Calculated properties

* ZnCdO2 in #122: HSE06 volume 13.9 Å³/atom
* Ni2Sc2O7 in Fd-3m, neutral O vacancy: r²SCAN+U E_vac (most electronegative element) 1.01 eV, vacancy-induced change in total magnetic moment 0.00 μ_B
* kyawthuite (BiSbO4): r2SCAN volume 13.1 Å³/atom; vs lab value: volume 12.86 Å³/atom (293 K, diffraction)
* Bi2SrO6 in #162: HSE06+D3 magnetic moment per atom 0.00 μB per atom
* Sc2GeC in #194: r2SCAN crystal density 4.35 g/cm3, formation energy ΔEcp relative to the most competing phases 26 meV per atom, energy of cohesion 5.64 eV per atom, Fermi-level density of states 0.17 per eV per atom
* GaZn2Sr2LiN4 in #4: r2SCAN crystal density 5.52 g/cm3, formation energy ΔEcp relative to the most competing phases 35 meV per atom, energy of cohesion 3.58 eV per atom
* Bi3Pd3O11 in Pn-3: r2SCAN volume 12.0 Å³/atom
* AlRhO3 in R-3, (0001) surface: r2SCAN surface energy γ 1.68 J/m^2
* NiTa in #63: r2SCAN magnetic moment per atom 0.00 μB per atom
* SnPbCa2Te4 in #123: r²SCAN+rVV10 volume 32.7 Å³/atom
* RhScGe in #62: r2SCAN calculated electronic band gap 0.00 eV
* Al4CaSr6O12Te in #123: DD-r²SCANH with spin-orbit coupling calculated electronic band gap 2.45 eV
* Co3Mn2As in #194: r2SCAN (remark: the magnetic order is undecided) maximum atomic magnetic moment μ_max 3.95 μ_B, μ0M 0.00 T, spin polarization ratio at the Fermi energy (absolute value) 0.00 %, E(lowest non-FM order) − E(FM) -0.8 meV per magnetic atom
* Ga2Li2SiTe2S4(001) slab in #122: r2SCAN surface energy γ 0.48 J/m^2
* 2H-Si(10-12) slab: r2SCAN surface energy γ 1.69 J/m^2; vs lab value: Si (Fd-3m): surface energy 1.24 J/m²
* Ni2NbSi2 in #139: r2SCAN volume 12.8 Å³/atom
* LiTiO5As in #62: r2SCAN ion-clamped dielectric constant (r²SCAN) 3.71
* K2NiF4-type Ca2SiO4 in #139: PBE0 magnetic moment per atom 0.00 μB per atom
* Mn2K3H2Cl5 in #71: r²SCAN+rVV10 volume 21.3 Å³/atom
* MgBaO2 in #152: r2SCAN calculated direct band gap 3.88 eV
* InCd7Mg23CuO32(110) slab in #1: r2SCAN (remark: may be polar) surface energy γ 1.28 J/m^2
* SnAl2S4 in #52: r²SCAN+rVV10, with faces that a learned potential relaxed and DFT didn't energy of formation of a 5 nm nanocrystal based on surface slabs optimised with an ML potential instead of DFT -0.946 eV per atom
* Ni2W(CN)8 in I4/mcm: HSE06 calculated electronic band gap 2.53 eV
* In2Li5SbTe2S6 in #3: r²SCAN+rVV10 crystal density 3.58 g/cm3, formation energy ΔEcp relative to the most competing phases 85 meV per atom, energy of cohesion 3.41 eV per atom